DFT results

| Crystal | Space group | Case | Functional | Average volume per atom [Å3/atom] | experimental value |
|---|---|---|---|---|---|
| 2H-Se2W | - | +1% biaxial strain in the (0001) plane | GFN1-xTB (tight binding) | 19.2 | unstrained Se2W (P63/mmc): volume = 20.15 Å³/atom (diffraction) |
| Sr2PbRuO6 | P4/mmm | - | LDA | 13.3 | - |